Computed values

r²SCAN predicts that Bi3GeO7 (C222_1) (on the lattice of SnBi3O7) (remark: doubtful: the average over energy may be far from the value at the Fermi level itself, and can even change the other way) has a density of electronic states g(E) within roughly 0.4 eV on either side of the Fermi level of 0.304 states/eV per atom.

HSE gives C2HfN2TaZr2 (C2/m) a calculated bandgap of 0.00 eV.

WC gives Cs2PbCl4 (C2/m) a lowest zone-centre optic mode frequency (negative when imaginary) of 41.47 cm-1.

N12-SX predicts that SSeW (P3m1) (+1.5% biaxial strain in the (0001) plane) has a calculated bandgap of 0.75 eV. Experimentally, SSeW (R3m) has an optical gap of 1.84 eV (film, 1 layer, photoluminescence band centre).

PBEsol+D3 gives C7H5Br2NO2 (P-1) (at 3 GPa) a calculated E_g (direct) of 2.673 eV.

rev-vdW-DF2 gives the zinc telluride ZnTe (Pnma) a mass density of 5.469 g cm⁻³, an average nearest-neighbor distance of 2.614 Å, an a of 8.978 Å, a unit-cell edge length b of 4.274 Å, a c-axis lattice parameter of 6.108 Å and a ⟨d_NN⟩ (Zn site, 3-fold coordination) of 2.623 Å. In experiments on ZnTe (cubic, F-43m), the density is 5.72 g/cm³ (298 K).

DFT-LDA predicts that the hafnium nickel phosphide Hf4NiP (P4/mcc) (remark: doubtful: it includes the strain energy of another functional's geometry) has a formation energy per atom of -0.69 eV atom⁻¹.

GGA-PBEsol predicts that CoIn4Cu5 (P3m1) has a calculated bandgap of 0.00 eV.

GGA-PBEsol gives AsTe2 (C2/m) a calculated bandgap of 0.00 eV.

LDA (VWN) predicts that TiIrGe (P-62m) has a density of electronic states g(E) within roughly 0.2 eV on either side of the Fermi level of 0.738 states/eV per atom.

GGA-PBEsol gives MnCo4Pd4 intermetallic (I4/mmm) a bulk modulus B of 191 GPa.

PBEsol+D3(BJ) gives ordered GaTe0.5S0.5 (P-3m1) (remark: doubtful: the gap is so narrow that the bands may be crossed or inverted) a calculated E_g (direct) of 0.042 eV.

r²SCAN predicts that Ni7Pd2 intermetallic (P-31m) has a density of electronic states g(E) within roughly 0.2 eV on either side of the Fermi level of 1.381 states/eV per atom, a spin polarisation of the electronic states near the Fermi level of -81.34 % and a largest atomic spin magnetic moment of 0.827 μB.

r²SCAN gives Pt3Cu4 intermetallic (R3m) (+3% biaxial strain in the (10-10) plane) a density of electronic states g(E) within roughly 0.2 eV on either side of the Fermi level of 0.474 states/eV per atom, an energy difference ΔE with respect to the unstrained lattice of 23.02 meV/atom and an average in-plane stress (tensile positive) of 8.768 GPa.

rVV10 gives the hafnium vanadium platinum selenide HfVPt2Se8 (P2/m) (spins alternating (001) planes) a V/N of 23.0 Å³/atom.

EAM (force field) predicts that Co2PtNi3 (P3m1) has a G_H of 63.83 GPa, a polycrystalline Young's modulus (Hill) of 171.1 GPa, an elastic stiffness c11 of 282.6 GPa, an elastic stiffness c12 of 136.9 GPa, an elastic stiffness c13 of 116.0 GPa and an elastic stiffness c33 of 300.1 GPa.

DFT-LDA predicts that the magnesium chromium sulfide MgCr5S8 (F-43m) has a V/N of 17.3 Å³/atom.

GGA-PBEsol gives Cr2Co3 intermetallic (I4/mmm) (at 20 GPa) an a of 2.392 Å, a c-axis lattice parameter of 16.97 Å, a mass density of 9.606 g cm⁻³, an average nearest-neighbor distance of 2.389 Å, a minimum distance from Cr to its nearest neighbors of 2.392 Å and a distance from Cr to its farthest first-shell neighbor of 2.402 Å.

HSE predicts that Ag3PSe4 (P-43m) (remark: doubtful) has a calculated bandgap of 0.24 eV.

SevenNet-0 (machine-learned potential) predicts that Nb6GaPt intermetallic (Pm-3) has a formation energy per atom of -0.29 eV atom⁻¹.

r²SCAN gives the lanthanum silver tungsten oxide LaAgW2O8 (I-4) (+1.5% uniaxial strain along [110]) a V/N of 14.1 Å³/atom.

GGA-PBEsol predicts that Pd3Zn2In intermetallic (P4/mmm) has a formation energy per atom of -0.53 eV atom⁻¹.

HSE gives alpha-NiMoO4 (C2/m) a largest atomic spin magnetic moment of 1.744 μB. Measurements on it find an ordered moment of 1.62 μB (for Ni, 1.5 K, neutron powder diffraction).

r²SCAN predicts that Sc4InSnC2 (P-6m2) has a bulk modulus B of 95 GPa.

MACE-MPA-0 (machine-learned potential) predicts that the titanium niobium molybdenum nitride TiNbMo2N4 (P-3m1) has a V/N of 10.2 Å³/atom.

EV93 gives HfS2Te2W (P-3m1) (-1% biaxial strain in the (0001) plane) a density of electronic states g(E) within roughly 0.4 eV on either side of the Fermi level of 0.438 states/eV per atom.

MACE-MPA-0 (machine-learned potential) gives Hf9Co11 intermetallic (I4/m) an elastic stiffness c44 of 58.21 GPa, a ν (Hill average) of 0.359, a v_L (polycrystal) of 4.171 km s⁻¹, a S-wave velocity of the polycrystalline material of 1.958 km s⁻¹ and a Debye temperature from elastic constants of 265.8 K.

PET-MAD-S 1.6+D3(BJ) (machine-learned potential) predicts that the cesium thallium copper iodide CsTlCu2I4 (I222) has a G_H of 4.10 GPa, a polycrystalline Young's modulus (Hill) of 10.97 GPa, a ν (Hill average) of 0.339, a v_L (polycrystal) of 1.801 km s⁻¹, a S-wave velocity of the polycrystalline material of 0.890 km s⁻¹ and a Debye temperature from elastic constants of 87.69 K.

r²SCAN predicts that ordered ZrIrSi0.75Ge0.25 (Pm) has a formation energy per atom of -1.15 eV atom⁻¹.

MACE-MPA-0 (machine-learned potential) predicts that TiAuAg (I4mm) has a lowest zone-centre optic mode frequency (negative when imaginary) of 130.0 cm-1.

HSE predicts that TiGe3 (Cmcm) has a density of electronic states g(E) within roughly 0.2 eV on either side of the Fermi level of 0.250 states/eV per atom.

r²SCAN predicts that the tin hafnium oxide Sn3HfO8 (C222) (on the lattice of Sn3GeO8) has an effective mass of electrons of 0.36 m_0.